Formula  Symmetry  System  Theory  Remark  Result  experiment
IrNi$_{2}$Si$_{6}$  No. 139  at 4.5 GPa  PBE  -  near-Fermi-level density of states (DOS, window half-width ≈ 0.2 eV) 0.175 states/eV per atom  -
As$_{2}$In$_{3}$P  No. 20  -  r2SCAN  -  calculated density 5.279 g/cc; mean nearest-neighbour distance 2.591 Å; a 6.042 Å; b 18.11 Å; unit cell dimension c 6.041 Å  -
GeMoSi$_{3}$W  No. 38  -  MS2  -  calculated E$_{g}$ 0.00 eV  -
MgO$_{2}$Sn  No. 129  -  rev-vdW-DF2  -  calculated E$_{g}$ 1.84 eV  -
CoFeMn$_{2}$  No. 99  -  PBE  -  magnetic moment 1.70 Bohr magnetons per atom  -
TiZn$_{2}$  No. 194  on the lattice of TiMn2  PBE  -  near-Fermi-level density of states (DOS, window half-width ≈ 0.4 eV) 0.641 states/eV per atom; spin polarization near the Fermi level -17.05 %; maximum local spin moment 0.665 μB  -
BrFNa  No. 139  -  PBEsol  doubtful  ε$_{∞}$ (isotropic average) 2.983; long-wavelength index of refraction (isotropic average) 1.727  -
L12 Al$_{3}$Ti  No. 221  -  EAM (force field)  -  volume per atom 16.6 Å³ per atom  -
zinc-blende CdTe  -  +1.2% biaxial strain in the (001) plane  PBE+D3(BJ)  without LO-TO splitting  maximum zone-center phonon frequency (no LO-TO splitting) 145 cm^-1  unstrained CdTe (F-43m): highest zone-centre phonon = 141 cm⁻¹ (Raman scattering)
AlBNP  No. 187  -1% biaxial strain in the (0001) plane  PBE+D3  -  volume per atom 14.6 Å³ per atom  -
2H-AgCoO2  P63/mmc  +1.5% biaxial strain in the (0001) plane  HSE06  doubtful: the step to a band edge, which was taken from another method's bands, may not hold here  calculated E$_{g}$ 2.62 eV  -
NbReS$_{8}$W$_{2}$  No. 25  -  GFN1-xTB (tight binding)  doubtful: it relaxed to a cell whose proportions differ from the given one's by over 8%  directionally averaged hole effective mass (harmonic mean) 1.252 mₑ; polycrystalline shear modulus in the Voigt-Reuss-Hill approximation 28.80 GPa; Young's modulus E in the Hill approximation 74.25 GPa; Poisson's ratio (Hill) 0.289  -
CrMoN$_{4}$W$_{2}$  No. 8  -  PBE  doubtful  formation energy from the elements -0.33 eV per atom  -
MoReS$_{4}$  -  nanosheet  r2SCAN  -  workfunction 4.62 eV  -
AsB$_{2}$Ga$_{2}$N$_{3}$  No. 25  at 2 GPa  HSE06@PBE  -  calculated E$_{g}$ 1.43 eV  -
ZrCuSiAs  P4/nmm  +2% biaxial strain in the (001) plane  r2SCAN  -  lattice strain Δd/d$_{0}$ of the (001) planes -1.827 %  -
Mo$_{2}$Ta  No. 69  -0.75% biaxial strain in the (001) plane  LDA  -  near-Fermi-level density of states (DOS, window half-width ≈ 0.2 eV) 0.530 states/eV per atom  -
Ba2ZrTe4  I4/mmm  -  r2SCAN  doubtful: it includes the strain energy of another functional's geometry  formation energy from the elements -1.55 eV per atom  -
As$_{7}$Ga$_{5}$In$_{2}$  No. 1  -1.2% biaxial strain in the (100) plane  r2SCAN  -  elastic strain energy 3.153 meV/atom; mean in-plane stress (negative in compression) -1.698 GPa  -
Al$_{2}$BaO$_{6}$Sn  No. 123  -  r2SCAN+rVV10  doubtful  near-Fermi-level density of states (DOS, window half-width ≈ 0.2 eV) 0.089 states/eV per atom  -
rock-salt SSc  No. 225  -  PBE  -  elastic stiffness coefficient c$_{44}$ 32.33 GPa  -
K2HgO2  I4/mmm  -0.5% uniaxial strain along [110]  PBEsol  without LO-TO splitting  maximum zone-center phonon frequency (no LO-TO splitting) 615 cm^-1  -
InGa3Se4  P3m1  -  r2SCAN+D3(BJ)  -  directionally averaged hole effective mass (harmonic mean) 0.257 mₑ  -
NbO$_{6}$Pb$_{2}$Ru  No. 124  -  LDA  doubtful: it includes the strain energy of another functional's geometry  ΔE vs. I4/m order 17.24 meV/atom  -
As$_{2}$PbSn  No. 160  -  LDA  -  near-Fermi-level density of states (DOS, window half-width ≈ 0.2 eV) 0.488 states/eV per atom  -
Al$_{5}$Nb  No. 182  +1.6% uniaxial strain along [0001]  PET-MAD-S 1.6 (machine-learned potential)  -  volume per atom 16.1 Å³ per atom  -
MgSe$_{6}$Zn$_{5}$  No. 156  +1.6% biaxial strain in the (10-10) plane  HSE06@PBE  -  calculated E$_{g}$ 2.43 eV  -
Cu$_{4}$Ni$_{2}$Pt  No. 160  +2% uniaxial strain along [0001], other dimensions held  PET-OMat-S (machine-learned potential)  -  elastic strain energy 4.108 meV/atom; axial stress under uniaxial loading (tensile positive) 5.258 GPa  -
La$_{2}$NP  No. 166  -  PBE  -  volume per atom 22.8 Å³ per atom  -
Mg$_{2}$Pb  No. 225  -  r2SCAN  doubtful: the gap is so narrow that the bands may be inverted  directionally averaged hole effective mass (harmonic mean) 0.086 mₑ  hole mass = 0.35 m_e
Be  No. 194  -1.6% biaxial strain in the (0001) plane  optB86b-vdW  -  minimum optical phonon frequency ω$_{min}$ at the Γ point (imaginary modes negative) 468.4 cm^-1  -
1T-Se$_{2}$Ti  -  at 4.5 GPa  optB88-vdW  without LO-TO splitting  maximum zone-center phonon frequency (no LO-TO splitting) 309 cm^-1  -